DFT results

Crystal, Space group, System, Theory, Result, expt.
olivine-type Cd2GeO4, Pnma, -, r²SCAN+rVV10, ρ_calc 6.31 g/cm3; energy above the convex hull of competing phases -19 meV per atom; cohesive energy per atom 4.20 eV per atom, "density = 6.4 g/cm³ (olivine, direct density measurement)"
trigonal Ca2TeCl2, P-3m1, -, r²SCAN+rVV10, "lattice thermal conductivity along the a axis at 300 K from the Boltzmann transport equation with r2SCAN 2.00 W m⁻¹ K⁻¹; lattice thermal conductivity along the b axis at 300 K (BTE, r2SCAN) 2.00 W m⁻¹ K⁻¹; κ_L,c(300 K) from DFT (r2SCAN) + phonon BTE 2.25 W m⁻¹ K⁻¹; mean free path above which phonons carry half of the heat at 300 K (Boltzmann transport, r²SCAN) 10.4 nm; r2SCAN-BTE orientationally averaged lattice thermal conductivity at 300 K in the isotopically pure limit 2.10 W m⁻¹ K⁻¹; four-phonon (4ph) share of scattering among the phonons responsible for heat transport at 300 K from the Peierls–Boltzmann equation in r2SCAN 13.0 %", -
Ti4SnSi3, P21/m, -, "r²SCAN, Reuss's bound at 300 K", r2SCAN Reuss-averaged bulk modulus at 300 K 128.8 GPa, -
triclinic ferrous titanate, P-1, -, HSE06 hybrid DFT, "highest zone-centre vibrational wavenumber from HSE06, excluding the LO shift 706 1/cm; Raman scattering efficiency of the strongest peak above 50 cm⁻¹ (HSE06) 1649.8 10⁻⁹ per cm and steradian; sum of HSE06 scattering efficiencies of all Raman peaks above 50 cm⁻¹ excluding longitudinal optical phonons 3063.6 10⁻⁹ per cm and steradian; area of the dominant Raman line normalised to that of the whole spectrum, from the HSE06 hybrid functional 54 %; dominant Raman peak frequency from the HSE06 hybrid functional 706 1/cm", "FeTiO3 (ilmenite, R-3): highest zone-centre phonon = 681.7 cm⁻¹ (300 K, Raman spectroscopy)"
1T-palladium ditelluride, -, (0001) slab, r²SCAN+rVV10, E_surf 0.37 J/m², -
zircon-type yttrium arsenate, -, -, "strained cells' levels (r²SCAN, without spin-orbit coupling)", deformation potential Ξ of the conduction band 4.5 eV, -
cubic Pd3Bi2S2, I213, -, G0W0@r²SCAN, "hot-electron lifetime at 2 eV (G0W0) 6.5 fs; G₀W₀ IMFP for 2 eV electrons 1.9 nm; G₀W₀ IMFP for 5 eV electrons 1.8 nm; G0W0 quasiparticle lifetime of holes 2 eV below the Fermi level 10.5 fs; hole λ_inel (2 eV, G₀W₀) 1.28 nm", -
orthorhombic Sc2ZrN2, Immm, -, r2SCAN meta-GGA, average volume per atom 14.2 Å^3/atom, -